TaZrS4 (#10); r2SCAN+D3(BJ); a-axis lattice constant 5.874 angstrom; b 3.490 angstrom; lattice constant c 6.095 angstrom
PdZn5 (#189); r²SCAN; a-axis lattice constant 4.737 angstrom; lattice constant c 4.298 angstrom; crystal density 8.616 g/cc; average nearest-neighbor distance ⟨dNN⟩ 2.666 angstrom; minimum interatomic distance 2.665 angstrom
K2PbSeTe (#2), Ge-for-Pb substitution, 1 out of 6; HSE06; a-axis lattice constant 9.386 angstrom; b 4.538 angstrom; lattice constant c 9.864 angstrom; average distance from the dopant atom to the nearest neighboring atom 2.407 angstrom; change in cell volume per atom -2.054 %
TiNbSi4 (#12); r²SCAN; a-axis lattice constant 13.79 angstrom; b 3.531 angstrom; lattice constant c 7.180 angstrom
Sc2Hf2N3 (#12); r²SCAN; a-axis lattice constant 10.66 angstrom; b 3.199 angstrom; lattice constant c 5.525 angstrom; crystal density 8.770 g/cc; average nearest-neighbor distance ⟨dNN⟩ 2.205 angstrom; β (conventional cell) 100.7 degrees
Ca2Ga2O5 (#46), Al-for-Ga substitution (6-fold site), 1 out of 8; r²SCAN; a-axis lattice constant 14.61 angstrom; b 5.529 angstrom; lattice constant c 5.324 angstrom; average of the 6 shortest interatomic distances from the doping site 1.937 angstrom; change in cell volume per atom -1.069 %
ScRu2Ga2 (#127), Sn-for-Ga substitution, 1 out of 12; r²SCAN; a-axis lattice constant 7.130 angstrom; lattice constant c 3.026 angstrom; average of the 11 shortest interatomic distances from the doping site 2.778 angstrom; change in cell volume per atom 1.699 %
SrAgIn (#157); r²SCAN; a-axis lattice constant 7.910 angstrom; lattice constant c 4.510 angstrom
Ta4RhSn (#97); r²SCAN; a-axis lattice constant 6.445 angstrom; lattice constant c 5.252 angstrom; crystal density 14.39 g/cc; average nearest-neighbor distance ⟨dNN⟩ 2.722 angstrom; avg. distance from Sn to its 10 NNs 2.747 angstrom
rubidium tetracyanoborate (RbBC4N4) (#88); r²SCAN; a-axis lattice constant 7.127 angstrom; lattice constant c 14.63 angstrom [measured: a = 7.135 Å (X-ray diffraction)]
MgCd2Zn3S6 (#157); HSE06; a-axis lattice constant 6.865 angstrom; lattice constant c 6.527 angstrom; crystal density 3.974 g/cc; average nearest-neighbor distance ⟨dNN⟩ 2.392 angstrom; minimum interatomic distance 2.346 angstrom
ordered K0.5Na0.5CuTe (#164); r²SCAN; a-axis lattice constant 4.415 angstrom; lattice constant c 9.287 angstrom
Sr2Au3Ga4Sb (#21); PBEsol (remark: doubtful: the k-mesh, or the interpolation on it, may be too coarse); a-axis lattice constant 6.281 angstrom; b 6.329 angstrom
RaPo (#225), La-for-Ra substitution, 1 out of 16; r²SCAN; a-axis lattice constant 7.351 angstrom; average of the 6 shortest interatomic distances from the doping site 3.434 angstrom; change in cell volume per atom -1.963 %
TaTe2H (#160), Br-for-Te substitution (site 2 of 2), 1 out of 32; r2SCAN+D3(BJ); a-axis lattice constant 3.583 angstrom; lattice constant c 22.00 angstrom; average of the 6 shortest interatomic distances from the doping site 2.752 angstrom; change in cell volume per atom -0.218 %
Y6In2N (#225); r²SCAN; a-axis lattice constant 9.715 angstrom
ordered Sc0.75In0.125Al0.125N (#111); r²SCAN; a-axis lattice constant 4.845 angstrom; lattice constant c 9.615 angstrom
Cu2HgSiS3Te (#8), Sb-for-Si substitution, 1 out of 4; r²SCAN; a-axis lattice constant 8.013 angstrom; b 7.997 angstrom; lattice constant c 6.762 angstrom; average of the 3 shortest interatomic distances from the doping site 2.577 angstrom; change in cell volume per atom 2.679 %
Hg5O4Br2 (#72), In-for-Hg substitution (site 1 of 3), 1 out of 20; r²SCAN; a-axis lattice constant 6.243 angstrom; b 11.96 angstrom; lattice constant c 11.77 angstrom; average of the 4 shortest interatomic distances from the doping site 2.114 angstrom; change in cell volume per atom -0.115 %
Ca2ScBiO6 (#14), Sn-for-Bi substitution, 1 out of 4; r²SCAN; a-axis lattice constant 5.562 angstrom; b 5.756 angstrom; lattice constant c 9.704 angstrom; average of the 6 shortest interatomic distances from the doping site 2.065 angstrom; change in cell volume per atom -0.593 %
cadmium indium oxide (CdIn2O4) (#141); r²SCAN; a-axis lattice constant 6.506 angstrom; lattice constant c 9.199 angstrom
Nb3WSe8, 2D form; r²SCAN; a-axis lattice constant 3.440 angstrom; b 11.94 angstrom; geometric thickness (center to center of the outermost atoms) 3.356 angstrom
Si2GeN4 (#11); r²SCAN; a-axis lattice constant 7.726 angstrom; b 2.961 angstrom; lattice constant c 7.762 angstrom; crystal density 3.980 g/cc; average nearest-neighbor distance ⟨dNN⟩ 1.744 angstrom; β (conventional cell) 119.7 degrees
Mg3La3IrPd2 (#189); PBEsol; a-axis lattice constant 7.483 angstrom; lattice constant c 4.230 angstrom; crystal density 7.243 g/cc; average nearest-neighbor distance ⟨dNN⟩ 2.886 angstrom; minimum interatomic distance 2.752 angstrom